Computed values

* titanium vanadium oxide (TiV3O8) (space group P2/m): r²SCAN net magnetic moment 0.25 μB per atom
* ordered PbS0.5Se0.5 (space group Pmmm), neutral V_Se, 32-atom supercell under +0.75% (100) biaxial strain ({110} of the parent cubic lattice), pure-element chemical potentials: GGA-PBEsol formation energy 2.07 eV
* MgZn5O6 (space group P31m), (10-10) surface, 14.8 Å film: MACE-MPA-0 (machine-learned potential) surface energy 0.93 J/m²
* ordered Mg0.5Zn0.5Te (space group P3m1), (11-20) facet, 8.8 Å thick layer: GGA-PBEsol surface energy 0.29 J/m²
* iridium, neutral V_Ir, 27-atom cell, μi = μi(pure element): GGA-PBE (remark: doubtful) formation energy 2.13 eV [experimental value: Ir (Fm-3m): vacancy formation energy = 1.97 eV]
* niobium cobalt silicide (Nb4CoSi) (space group P4/mcc), (101) facet, 7.7 Å thick layer: r²SCAN (remark: doubtful: it includes the strain energy of another functional's geometry) surface energy 2.55 J/m²
* ordered In0.5Al0.5P0.5Sb0.5 (space group P3m1): PET-OMAD-S (machine-learned potential) shear modulus (Hill average) 20.48 GPa, Young's modulus (Hill average) 54.73 GPa, elastic constant C11 78.40 GPa, elastic constant C12 44.31 GPa, elastic constant C13 36.12 GPa, elastic constant C33 115.2 GPa
* CrAs (space group Pnma), (010) surface, 3.6 Å film: GGA-PBE work function 5.07 eV
* CaSrPBr (space group P4/mmm), (110) facet, 6.1 Å thick layer: GGA-PBEsol ionization potential 3.57 eV
* trirutile-type lithium hexafluorotitanate, (001) facet, 4.5 Å thick layer: GGA-PBEsol mean distance to the nearest neighbour 1.877 Å, distance between the film's outermost nuclei 2.654 Å, shortest distance between two atoms 1.870 Å
* InGaSeTe (space group R3m), sheet, 3 layers: HSE06@PBE theoretical smallest direct gap 0.716 eV
* zinc telluride, (110) facet, 8.7 Å thick layer: HSE ionization potential 5.77 eV [experimental value: ionisation energy = 5.76 eV ((110) face)]